Calculated properties

Q: What does B1WC give for CaY2ZrO6 in R3?
A: The theoretical band gap is 6.07 eV.

Task: estimate the r²SCAN result for MoZn in I4/mmm.
Answer: theoretical band gap 0.00 eV

Q: What does DFT-LDA give for Ti2WRu3Si3 in Amm2?
A: The theoretical band gap is 0.00 eV.

Q: What does HSE give for HfZr<sub>2</sub>VN<sub>4</sub> in C2?
A: The theoretical band gap is 0.00 eV.

Q: What does GW (G0W0@r2SCAN) give for wolframite-type NiMoO4 in P2/c (-3% biaxial strain in the (001) plane)?
A: The theoretical band gap is 2.25 eV.
When unstrained NiMoO4 (P2/c) is measured, the band gap is 1.7 eV (polycrystal, 295 K, optical reflectance edge).

Q: What does GGA-PBEsol give for Cd<sub>4</sub>HfGeO<sub>8</sub> in C2/m?
A: The theoretical band gap is 0.65 eV.

Task: estimate the GGA-PBEsol result for L12 Pt<sub>3</sub>Ga (under +4.5% shear between [110] and [001]).
Answer: theoretical band gap 0.00 eV

Q: What does r²SCAN give for ZrTiPd2Si2 in P-4m2 (P-4m2 order with 33% unlike pairs)?
A: The theoretical band gap is 0.00 eV.

Q: What does DFT-LDA give for C<sub>6</sub>H<sub>4</sub>Br<sub>2</sub>O<sub>2</sub>S in Pc?
A: The theoretical band gap is 2.73 eV.

Q: What does r²SCAN give for MgPtGa in P-6m2?
A: The theoretical band gap is 0.00 eV.

Task: estimate the rev-vdW-DF2 result for ZrSeTe in P3m1 (+2.4% equibiaxial strain in (0001)).
Answer: theoretical band gap 0.00 eV

Q: What does HISS give for ZnGaSnAs3 in Imm2?
A: The theoretical band gap is 0.94 eV.

Q: What does r²SCAN give for CuInSn<sub>2</sub>O<sub>6</sub> in R3 (uniaxial strain ε = -4.5% along [0001])?
A: The theoretical band gap is 0.00 eV.

Task: estimate the PBEsol+SOC result for LiUFe4As4 in Cmmm (remark: doubtful).
Answer: theoretical band gap 0.00 eV

Task: estimate the HSE result for Rb<sub>2</sub>Cd<sub>2</sub>SbBi in P4mm.
Answer: theoretical band gap 0.00 eV

Task: estimate the HSE12s result for lithium metatantalate (LiTaO<sub>3</sub>) in R-3c (under +4.5% shear between [0001] and [1-100]).
Answer: theoretical band gap 4.88 eV
Experimentally, unstrained LiTaO3 (R3c) has an optical gap of 4.64 eV (single crystal, optical absorption).